Computed values

LiCr2O4 in P21/c by PBE+U → ΔHf -2.23 eV/atom
ordered Sr0.5Ca0.5F2 in I4_1/amd by DFT-r2SCAN → ΔHf -4.23 eV/atom
MgF2 in C2/m by DFT-HSE06 → ΔHf -3.63 eV/atom; vs observed: MgF2 (sellaite, P42/mnm): formation enthalpy -1124.2 kJ/mol (298.15 K)
CdI2-type VCl2 in P-3m1 by DFT-r2SCAN → ΔHf -1.72 eV/atom; vs observed: formation enthalpy -452 kJ/mol, or -1.56 eV/atom (298 K)
Sc(OH)2Br in C2/m by r²SCAN+rVV10 → ΔHf -2.07 eV/atom
Mg7Bi5 in R-3m by r²SCAN+rVV10 → ΔHf -0.26 eV/atom
Ba4Ta2WMoO12 in I4_1/amd by DFT-r2SCAN → ΔHf -2.94 eV/atom
Os6Ir in Pnma by DFT-r2SCAN → ΔHf -0.01 eV/atom
NaNi2F6 in Pmn2_1 by r²SCAN+U → ΔHf -2.27 eV/atom
HgWO4 in C2/c by DFT-HSE06 → ΔHf -1.54 eV/atom; vs observed: formation enthalpy -937 kJ/mol (298 K)
CsTl2GaF6 in Cm by DFT-HSE06 → ΔHf -2.46 eV/atom
LaMnAsSe in Pmmn by DFT-r2SCAN → ΔHf -1.49 eV/atom
CaSc2O4 in Cmcm by DFT-r2SCAN → ΔHf -3.68 eV/atom
ZrSiO4 in I4_1/amd by DFT-HSE06 → ΔHf -3.29 eV/atom; vs observed: formation enthalpy -2023.8 kJ/mol, or -3.4959 eV/atom (zircon, 298 K)
CsAuS in Cmcm by DFT-PBE → ΔHf -0.81 eV/atom
Mn3Sb2S6 in C2 by r²SCAN+rVV10 → ΔHf -0.70 eV/atom
TmPaTc2 in Fm-3m by DFT-r2SCAN → ΔHf -0.24 eV/atom
KNaO in P-1 by DFT-r2SCAN → ΔHf -1.22 eV/atom
VCoB3 in Cmcm by DFT-r2SCAN → ΔHf -0.60 eV/atom
La4Sb3 in I-43d by DFT-r2SCAN → ΔHf -1.33 eV/atom; vs observed: formation enthalpy -832.1 kJ/mol (300 K, direct-reaction isoperibol calorimetry)
AgHgBr3 in Cc by DFT-r2SCAN → ΔHf -0.49 eV/atom
LiVF3 in Fddd by r²SCAN+rVV10 → ΔHf -3.04 eV/atom
PdVF7 in P-1 by r²SCAN+U → ΔHf -2.28 eV/atom
NaRuAs in P4/nmm by DFT-r2SCAN → ΔHf -0.50 eV/atom